In the lab, BeH2 (phase not stated) shows a formation enthalpy of -4.6 kcal/mol (298.15 K). We ran r2SCAN meta-GGA on body-centered orthorhombic beryllium hydride and found that its energy of formation is -0.09 eV per atom.
Measurements on CuSe (P63/mmc) find a = 3.938, c = 17.25 Å (klockmannite). When klockmannite copper(II) selenide in P6₃/mmc, #194 is calculated with BEEF-vdW, the lattice constant a is 4.075 Å and the lattice constant c is 17.751 Å.
We ran r2SCAN-L on Ni3P in I-4 and found that its spin moment of Ni is 0.00 μB.
Experiment gives KZnF3 (Pm-3m) a C44 of 38.1 GPa. We ran r2SCAN meta-GGA on perovskite potassium zinc fluoride and found that its elastic constant C33 is 144 GPa, its elastic constant C44 is 36.9 GPa and its elastic constant C66 is 36.9 GPa.
In the lab, BaGe2 (orthorhombic, Pnma) shows a band gap of 1.0 eV. When ThSi2-type barium digermanide in I4₁/amd, #141 is calculated with B3LYP, the calculated band gap is 0.00 eV.
When Ta4AlC3 in P63/mmc is calculated with r2SCAN meta-GGA, the energy of formation is -0.66 eV per atom.
Experimentally, CuSbS2 (Pnma) has a smallest direct gap of 1.41 eV (orthorhombic chalcostibite, powder, UV-VIS-NIR diffuse reflectance). When chalcostibite copper antimony disulfide is calculated with RPBE, the calculated least direct gap is 0.79 eV.
Measurements on InAs (F-43m) find a shear modulus of 28 GPa, a Young's modulus of 74 GPa, a Poisson's ratio of 0.3, a C11 of 83.3 GPa (single crystal, 300 K) and a C12 of 45.3 GPa. We ran r2SCAN meta-GGA on zinc-blende indium arsenide and found that its isotropic shear modulus is 28.8 GPa, its isotropic Young's modulus is 73.9 GPa, its isotropic Poisson's ratio is 0.285, its elastic constant C11 is 82.3 GPa, its elastic constant C12 is 45.0 GPa and its elastic constant C13 is 45.0 GPa.
We ran SCAN on calcium tantalum oxynitride (CaTaO₂N) in Pmc2₁, #26 and found that its energy of formation is -2.65 eV per atom.
Experimentally, Ag2GeS3 (Cmc21) has a = 11.791, b = 7.079, c = 6.344 Å (diffraction, on the paper's own axes). When Ag₂GeS₃ in Cmc2₁, #36 is calculated with HSE06 hybrid DFT, the lattice constant a is 11.999 Å, the lattice constant b is 7.039 Å and the lattice constant c is 6.463 Å.
When spinel silver molybdate (r²SCAN-relaxed geometry) is calculated with r2SCAN with independent particles and HSE06's gap, at 589 nm, the refractive index is 2.27 and the birefringence is 0.000.
As measured, SnP2S6 (R3) has a = 5.999, c = 19.424 Å (layered rhombohedral R3, hexagonal setting). We ran vdW-DF-cx on SnP₂S₆ in R3, #146 and found that its lattice constant a is 5.999 Å and its lattice constant c is 19.240 Å.
When sulvanite-type copper niobium sulfide is calculated with PBE0, the energy of formation is -0.76 eV per atom.
We ran r2SCAN meta-GGA on CsCdAuS₂ in Cmme, #67 and found that its cohesive energy is 3.10 eV per atom.
When cubic MnV₂O₄ is calculated with RPBE, the energy of formation is -1.92 eV per atom.
We ran G0W0@r2SCAN on barium manganese arsenide (BaMn₂As₂) in I4/mmm, #139 (r²SCAN-relaxed geometry) and found that its calculated least direct gap is 0.92 eV.
Measurements on Ca3Fe2Si3O12 (Ia-3d) find a bulk modulus of 159 GPa (andradite (garnet), single crystal, single-crystal X-ray diffraction). We ran r2SCAN+U on andradite (Ca₃Fe₂Si₃O₁₂) and found that its bulk modulus is 155 GPa.
When scandium aluminate perovskite is calculated with r2SCAN+D3, the elastic constant C33 is 419 GPa, the elastic constant C44 is 131 GPa and the elastic constant C66 is 172 GPa.
When BaTiO3 (Pm-3m) is measured, the bulk modulus is 200 GPa (cubic perovskite). When cubic perovskite barium titanate is calculated with SCAN, the bulk modulus is 183 GPa.
When layered lithium cobalt oxide in R-3m, #166 (cell and ions relaxed in r2SCAN+U) is calculated with B3LYP, the calculated least direct gap is 4.44 eV.
As measured, UO3 (P21) has a formation enthalpy of -292.6 kcal/mol (β, 298 K, solution calorimetry). We ran rVV10 on β-uranium trioxide in P2₁, #4 and found that its energy of formation is -3.18 eV per atom.
We ran vdW-DF3-opt2 on Zr₂Ga in I4/mcm, #140 and found that its net moment is 0.00 μB per atom.
When Cs₂PdSe₈ in I4₁/acd, #142 (based on the r²SCAN-rVV10 crystal structure) is calculated with CAM-B3LYP, the calculated band gap is 4.76 eV.
In the lab, YSi (Cmcm) shows a formation enthalpy of -135 kJ/mol, or -0.698 eV/atom (298 K). When CrB-type yttrium monosilicide is calculated with HSE06 hybrid DFT, the energy of formation is -0.91 eV per atom.
Experimentally, YMg (Pm-3m) has a bulk modulus of 42 GPa (Voigt average from measured stiffnesses). When B2 YMg is calculated with r2SCAN meta-GGA, the bulk modulus is 45 GPa.
In the lab, YAlO3 (Pnma) shows an electronic permittivity of 3.677 (orthorhombic distorted perovskite (Pbnm), single crystal, along a, 300 K, spectroscopic ellipsometry). When yttrium orthoaluminate perovskite (based on the r²SCAN-rVV10 crystal structure) is calculated with r2SCAN meta-GGA, the electronic permittivity is 3.85.
As measured, FeF2 (P42/mnm) has an ordered moment of 3.93 μB (rutile, single crystal, for Fe, high-energy nonresonant magnetic x-ray diffraction). We ran BEEF-vdW on rutile iron(II) fluoride in P4₂/mnm, #136 and found that its spin moment of Fe is 3.38 μB.
When defect chalcopyrite zinc indium telluride is calculated with DFT-LDA, the volume is 31.6 Å³ per atom.
In experiments on TlInTe2 (I4/mcm), the band gap is 0.86 eV (indirect). We ran DFT (PBE) on TlSe-type thallium indium ditelluride and found that its calculated band gap is 0.58 eV.
As measured, GdPdBi (F-43m) has a Young's modulus of 102 GPa (half-Heusler, polycrystal, spark plasma sintered, PEM). When half-Heusler GdPdBi is calculated with RPBE, the isotropic shear modulus is 32.2 GPa, the isotropic Young's modulus is 83.3 GPa, the isotropic Poisson's ratio is 0.294, the elastic constant C11 is 109 GPa, the elastic constant C12 is 46.4 GPa and the elastic constant C13 is 46.4 GPa.
Experiment gives Mg2Pb (Fm-3m) a = 6.836 Å (300 K). We ran HSEsol on antifluorite magnesium plumbide and found that its lattice constant a is 6.782 Å.
As measured, AlTi4N3 (P63/mmc) has a bulk modulus of 185 GPa (sound velocities). We ran revPBE on AlTi₄N₃ in P6₃/mmc, #194 and found that its bulk modulus is 190 GPa.